{"compound": "Li2PdSe2", "space_group": "Cmc21", "method": "GGA-PBEsol", "formation energy from the elements [eV atom⁻¹]": -0.84}
{"compound": "Kr", "space_group": "Fm-3m", "system": "at 4 GPa", "method": "r2SCAN+D3(BJ)", "average electron effective mass [mₑ]": 0.37, "observed": "Kr (solid, Fm-3m) at ambient pressure: electron mass = 0.5 m_e (from Wannier series of methyl iodide impurity, impurity absorption spectra)"}
{"compound": "LiBGeO4", "space_group": "I-4", "system": "+1% biaxial strain in the (110) plane, other dimensions held", "method": "GGA-PBEsol", "total (electronic + ionic) dielectric constant": 6.7, "observed": "unstrained LiBGeO4 (I-4): static permittivity = 6.28 (polycrystal, 97% dense, Hakki-Coleman microwave resonator)"}
{"compound": "WAlGe", "space_group": "I4mm", "method": "PET-OMat-S (machine-learned potential)", "mean atomic volume [Å³ per atom]": 15.4}
{"compound": "C6H16O14", "space_group": "P-1", "system": "-1% biaxial strain in the (001) plane", "method": "HISS", "average electron effective mass [mₑ]": 0.68}
{"compound": "EuCo4P3", "space_group": "P4/mmm", "method": "r²SCAN", "polycrystalline transverse sound velocity [km/s]": 3.378, "θ_D from elastic constants [K]": 466.1}
{"compound": "NbPd2", "space_group": "Immm", "system": "+1% uniaxial strain along [100]", "method": "r²SCAN", "electronic density of states near the Fermi level (within about 0.2 eV) [states/eV per atom]": 0.594, "avg. Fermi velocity v_F [10⁵ m/s]": 5.507, "energy difference ΔE with respect to the unstrained lattice [meV/atom]": 0.852, "applied uniaxial stress (σ > 0 for tension) [GPa]": 1.541}
{"compound": "MnNiV2O7", "space_group": "C2", "system": "-4.5% uniaxial strain along [001], other dimensions held", "method": "GGA-PBEsol", "remark": "not the ground state", "magnetic moment per atom [Bohr magnetons per atom]": 0.63}
{"compound": "PdTe", "space_group": "Fm-3m", "system": "+1% biaxial strain in the (001) plane", "method": "PET-OMat-S (machine-learned potential)", "remark": "without LO-TO splitting", "highest phonon wavenumber at q = 0 (without LO–TO splitting) [cm^-1]": 134}
{"compound": "Sb4Te3", "space_group": "R-3m", "method": "HSE", "remark": "doubtful: it includes the strain energy of another functional's geometry", "formation energy from the elements [eV atom⁻¹]": -0.08}
{"compound": "CaTiF6", "space_group": "Fm-3m", "system": "+1% biaxial strain in the (001) plane", "method": "PET-MAD-S 1.6 (machine-learned potential)", "mean atomic volume [Å³ per atom]": 17.8, "observed": "unstrained CaTiF6 (R-3m): volume = 16.99 Å³/atom (diffraction)"}
{"compound": "LaMn2GeSi", "space_group": "I4mm", "system": "spins alternating (100) planes", "method": "r²SCAN", "remark": "doubtful: it includes the strain energy of another functional's geometry", "E − E_FM (FM-initialized reference) [meV per Mn atom]": -221.0}
{"compound": "C10H4Br2N4S4", "space_group": "P21/c", "system": "at 3 GPa", "method": "HSE06+D3(BJ)", "calculated lowest direct band-gap energy E_dir [eV]": 1.898}
{"compound": "TaNb6Co6", "space_group": "R-3m", "system": "+1.5% biaxial strain in the (10-10) plane, other dimensions held", "method": "r²SCAN", "average distance from each atom to its closest neighbor [Å]": 2.554, "min. Ta–1NN distance [Å]": 2.528, "maximum distance from Ta to its first-shell neighbors [Å]": 2.534}
{"compound": "Na3LiAl4C4", "space_group": "P-6m2", "method": "SCAN+rVV10", "formation energy from the elements [eV atom⁻¹]": 0.10}
{"compound": "BaCaCu4O6", "space_group": "P21/m", "method": "r²SCAN", "average nearest-neighbor distance at the 6-coordinate Ba site [Å]": 2.672}
{"compound": "1T-HfS2", "system": "+1% uniaxial strain along [0001]", "method": "TASK", "average electron effective mass [mₑ]": 0.63}
{"compound": "U2RhCd8", "space_group": "P4/mmm", "method": "HSE", "remark": "doubtful: it includes the strain energy of another functional's geometry", "formation energy from the elements [eV atom⁻¹]": 0.14}
{"compound": "LaV2O6", "space_group": "C2/m", "method": "r²SCAN", "density [g/cm3]": 4.108, "average distance from each atom to its closest neighbor [Å]": 1.817, "unit-cell edge length a [Å]": 10.69, "lattice constant b [Å]": 3.814, "c [Å]": 6.929, "angle β between the conventional lattice vectors a and c [°]": 105.4}
{"compound": "2H-TaSe2", "space_group": "P63/mmc", "method": "HSE06+D3(BJ)", "electronic density of states near the Fermi level (within about 0.2 eV) [states/eV per atom]": 0.660}
{"compound": "C4H12Br4CuN2", "space_group": "C2/c", "system": "at 3 GPa", "method": "HSE06+D3", "remark": "without LO-TO splitting", "highest phonon wavenumber at q = 0 (without LO–TO splitting) [cm^-1]": 3306}
{"compound": "Pb2YSbO6", "space_group": "Fm-3m", "system": "on the lattice of Ba2YSbO6", "method": "HSE", "remark": "doubtful: the k-mesh, or the interpolation on it, may be too coarse", "energy at which optical absorption first reaches 10 per micrometre [eV]": 4.464}
{"compound": "KLaSn2O6", "space_group": "I-42m", "system": "+1% biaxial strain in the (001) plane", "method": "r²SCAN", "remark": "doubtful", "harmonic mean of the directional hole effective masses [mₑ]": 1.469}
{"compound": "LaLuO3", "space_group": "P3m1", "system": "+1.5% uniaxial strain along [11-20]", "method": "GGA-PBEsol", "calculated lowest direct band-gap energy E_dir [eV]": 4.337, "observed": "LaLuO3 (Pnma): optical gap = 5.6 eV (at an unstated temperature, on a single crystal)"}
{"compound": "TlInCl6", "space_group": "C2", "system": "-1.2% biaxial strain in the (001) plane", "method": "rev-vdW-DF2", "calculated lowest direct band-gap energy E_dir [eV]": 2.294}
{"compound": "Cs2MgClI3", "space_group": "Immm", "method": "mBJ", "remark": "doubtful", "harmonic mean of the directional hole effective masses [mₑ]": 7.916}
{"compound": "FeCo3Ni3", "space_group": "P63/m", "system": "-1.2% biaxial strain in the (0001) plane", "method": "MACE-MPA-0 (machine-learned potential)", "mean atomic volume [Å³ per atom]": 10.9}
{"compound": "LaNiO6I", "space_group": "P312", "method": "HISS", "arithmetic mean of the Voigt and Reuss shear moduli [GPa]": 59.24, "Hill-averaged Young's modulus [GPa]": 156.1, "C11 [GPa]": 239.2, "C12 [GPa]": 118.1, "C13 [GPa]": 96.71, "C33 [GPa]": 193.2}
{"compound": "Y3Ni3Mg2N2", "space_group": "R-3m", "method": "GGA-PBEsol", "lowest zone-center optical phonon frequency (negative if imaginary) [cm^-1]": -30.86}
{"compound": "Tl2YBiS4", "space_group": "P2/m", "system": "on the lattice of K2YBiS4", "method": "PET-OMAD-S (machine-learned potential)", "arithmetic mean of the Voigt and Reuss shear moduli [GPa]": 24.63, "Hill-averaged Young's modulus [GPa]": 62.71, "Voigt-Reuss-Hill Poisson ratio ν_VRH": 0.273, "polycrystalline longitudinal sound velocity [km/s]": 3.426, "polycrystalline transverse sound velocity [km/s]": 1.914, "θ_D from elastic constants [K]": 214.8}
{"compound": "alpha-Sr2VO4", "method": "CHGNet 0.3.0 (machine-learned potential)", "mean atomic volume [Å³ per atom]": 13.7, "observed": "volume = 13.22 Å³/atom (diffraction)"}
{"compound": "Ca3Ag2Al", "space_group": "P4/mmm", "method": "rMS-RPBEl", "formation energy from the elements [eV atom⁻¹]": -0.23}